Computed values

TiGeN<sub>2</sub>O in Cc, No. 9, +2.25% shear strain between [001] and [100] by GLLB-SC -> calculated smallest direct gap 4.552 eV
MgCd7O8 in P3m1 by DFT (PBE) -> formation energy -1.20 eV per atom
HfZrS<sub>2</sub>Se<sub>2</sub>, free-standing 2D crystal, +2% biaxial strain in its plane by revPBE -> electron affinity 5.09 eV
Al<sub>3</sub>PAs<sub>2</sub> in P3m1, No. 156 by DFT (PBEsol) -> elastic constant C13 40.78 GPa, elastic constant C33 149.0 GPa, elastic constant C44 36.45 GPa, Poisson's ratio (Hill average) 0.272, Vickers hardness (empirical estimate) 6.254 GPa, longitudinal speed of sound in a polycrystal 6.343 km/s
ZrSe2, sheet by DFT (PBEsol) -> calculated smallest direct gap 1.061 eV
Si<sub>2</sub>CGe in I-42d, No. 122, +2% biaxial strain in the (001) plane by GFN1-xTB (tight binding) -> lowest optical phonon at the zone centre (negative if imaginary) 151.6 cm⁻¹
beta-GaS in P63/mmc by GW (G0W0@PBE) -> calculated band gap 2.34 eV; vs experiment: band gap 2.52 eV (layered hexagonal, photoconductivity spectroscopy)
Ta<sub>2</sub>O<sub>5</sub> in Cmmm, No. 65, -3% biaxial strain in the (001) plane by AM05 -> calculated smallest direct gap 2.647 eV; vs experiment: unstrained Ta2O5 (Amm2): band gap 4.0 eV (powder, diffuse reflectance)